Computed values

Task: estimate the revPBE result for Sn2Ag3Au3 (space group Pmm2) (10 GPa).
Answer: N(E) within ~0.2 eV of EF 0.294 states/eV per atom

Q: What does DFT-PBE give for VTi3O6 (space group Pm)?
A: The N(E) within ~0.2 eV of EF is 0.412 states/eV per atom, the spin polarisation near the Fermi level is 2.15 % and the highest spin moment of any atom is 0.349 μB.

Task: estimate the RPBE result for NbTaCN (space group P3m1).
Answer: N(E) within ~0.2 eV of EF 0.516 states/eV per atom and Fermi velocity averaged over the Fermi surface 3.760 10⁵ m/s

Task: estimate the DFT-r2SCAN result for CoNi (space group R-3m).
Answer: N(E) within ~0.2 eV of EF 1.010 states/eV per atom, Fermi velocity averaged over the Fermi surface 3.781 10⁵ m/s, spin polarisation near the Fermi level -73.68 % and highest spin moment of any atom 1.864 μB
When CoNi (alloy, Fm-3m) is measured, the ordered moment is 1.8 μB (for Co, neutron diffuse scattering).

Q: What does DFT (LDA) give for cobalt (Co) (space group Fd-3m) (remark: doubtful)?
A: The N(E) within ~0.2 eV of EF is 1.565 states/eV per atom, the spin polarisation near the Fermi level is -58.92 %, the arithmetic mean of the Voigt and Reuss shear moduli is 87.33 GPa, the Hill-averaged Young's modulus is 231.6 GPa, the ν (Hill average) is 0.326 and the vL (polycrystal) is 6.019 km/s.
When Co (P63/mmc) is measured, the Poisson's ratio is 0.31 (polycrystal, 295 K) and the longitudinal speed of sound is 5.73 km/s (298 K). When Co (hcp, P63/mmc) is measured, the shear modulus is 76.4 GPa. When Co (α (hcp), P63/mmc) is measured, the Young's modulus is 210 GPa.

Q: What does DFT-PBE give for ZrBa2Te4 (space group I4/mmm) (remark: doubtful)?
A: The N(E) within ~0.2 eV of EF is 0.114 states/eV per atom.

Q: What does TPSS give for Zr2VRu3Si3 (space group Amm2)?
A: The N(E) within ~0.2 eV of EF is 0.601 states/eV per atom, the spin polarisation near the Fermi level is 24.00 % and the highest spin moment of any atom is 1.099 μB.

Task: estimate the DFT-PBEsol result for Ti3ZrSi3Ge (space group Pm) (+1.5% isotropic strain within the (010) plane).
Answer: N(E) within ~0.2 eV of EF 0.327 states/eV per atom, total energy per atom referenced to zero strain 5.681 meV/atom and mean in-plane normal stress in the tension-positive convention 3.797 GPa